Pt(111) at +2% strain, 110 °C, 10000 Pa; VASP (RPBE); lowest exchange energy Eex with the second layer: 0.00 eV; barrier to reaction between OH and H: 0.73 eV; log10 t_clean (t_clean in seconds): 2.92
TiGeO4 [P21/c, #14]; r2SCAN; net magnetic moment μ: 0.00 μ_B/atom
NbN on nitride planes Al·Al·Al·Al·Al·Al·Al·Al·Al·Al·Al·Ga·Ga·Ga on GaN at −1% strain, In in channel plane 2; our DFT code (LDA) (remark: planes in order from the GaN); two-dimensional carrier density n2D: 31.4 10¹²/cm²; mean barrier height ⟨ΦB⟩: 1.81 eV; minimum nitride-plane buckling Δz_min: 0.56 angstrom; electron gas depth: 3.41 angstrom; subband splitting energy: 0.972 eV
ThUSb2 [P4/mmm]; r2SCAN; E_f: -0.92 eV atom⁻¹
Zr2VAs2 [I4/mmm, #139]; r2SCAN+rVV10; calculated band gap: 0.00 eV
CoBrCl [Pmm2]; r2SCAN+rVV10; highest magnetic moment on any atom: 2.43 Bohr magnetons; magnetisation μ0M: 0.00 T; energy advantage of parallel spin alignment over the best alternative arrangement: -47 meV per magnetic atom
Li2NiSi3 [P63/mmc]; r2SCAN; calculated band gap: 0.00 eV
CdInIO6 [P321, #150]; HSE06+D3 (remark: without LO-TO splitting); highest-frequency Γ mode without LO–TO splitting: 800 cm-1
AuPo [C2/m, #12]; r2SCAN+rVV10; net magnetic moment μ: 0.00 μ_B/atom
lead metaantimonate [P-31m, #162]; HSE06; calculated band gap: 3.29 eV [experimental value: optical gap = 3.54 eV (taking the edge as indirect, at an unstated temperature, by diffuse reflectance, on a powder)]
CsNaTiO3 [Cmcm, #63]; r2SCAN; calculated band gap: 3.94 eV
Tl3SbTeS2(22-1) [Cm, #8]; r2SCAN+rVV10; IE (semilocal DFT): 4.33 eV; electron affinity at the semilocal level: 3.89 eV
Nb3S7 [P-6, #174]; PBE; crystal density: 3.93 g/cm3; energy relative to competing phases: 145 meV per atom; cohesive energy Ec: 5.06 eV atom⁻¹; Fermi-level density of states: 0.59 per eV per atom
HgTiN2(10-10) [P63/mmc, #194]; r2SCAN; surface energy: 0.70 J m⁻²
LiTaSe3 [C2, #5]; r2SCAN; volume: 23.5 Å³/atom
PbCdTeO6 [P312, #149]; HSE06; calculated band gap: 2.18 eV
ReOs3B4 [P-6m2, #187]; PBEsol; volume: 10.3 Å³/atom
Pt3B [C2/m, #12]; r2SCAN; E_f: -0.20 eV atom⁻¹
H2N–Si–O–Si–SH surface dimer; PBE; steric and strain contribution to the energy: 0.10 eV per dimer
LaPt3S4 [Pm-3n, #223]; r2SCAN; net magnetic moment μ: 0.00 μ_B/atom
Th2PtSi3(101) [Imm2, #44]; r2SCAN+rVV10; surface energy: 1.73 J m⁻²
SrMo2N3 [P-6m2, #187]; r2SCAN; net magnetic moment μ: 0.00 μ_B/atom
Mg3SbAs [P3m1]; r2SCAN; crystal density: 3.77 g/cm3
LaGaGe [I41md, #109], element: H; r2SCAN; mean binding energy of hydrogen atoms in the host's interstices: -0.03 eV; volumetric swelling on hydrogen uptake: 1.5 %; hydrogen atoms accommodated per host formula unit: 0.5; energy above the convex hull of competing phases when fully loaded with hydrogen: 37 meV per atom